DFT results

Measurements on TiCl3 (R-3) find a volume of 24.04 Å³/atom (diffraction). At the rev-vdW-DF2 level, α-titanium(III) chloride shows a mean atomic volume of 22 Å3/atom.

According to EAM (force field), Cu₂Pt₂Co (P-3m1, #164) (+1.2% uniaxial strain along [0001]) has a mean atomic volume of 13 Å3/atom.

According to LDA, B2 cobalt monoaluminide has a mean atomic volume of 11 Å3/atom.

According to PBEsol, Cu₃Ag₂ (I4/mmm, #139) has a mean atomic volume of 14 Å3/atom.

At the PBEsol level, WMg₃N₄ (C2/m, #12) (+0.5% biaxial strain in the (001) plane) shows a mean atomic volume of 12 Å3/atom.

As measured, unstrained WB (I41/amd) has a volume of 10.27 Å³/atom (diffraction). At the PBEsol level, alpha-tungsten monoboride (-0.5% biaxial strain in the (110) plane) shows a mean atomic volume of 10 Å3/atom.

According to r2SCAN+D3(BJ), LuGaCl6 (C2) has a mean atomic volume of 26 Å3/atom.

In the lab, C10H9N3 (P-1) at ambient pressure shows a volume of 10.40 Å³/atom (200 K, diffraction). According to HSE06+D3, C10H9N3 (P-1) (at 1.5 GPa) has a mean atomic volume of 9 Å3/atom.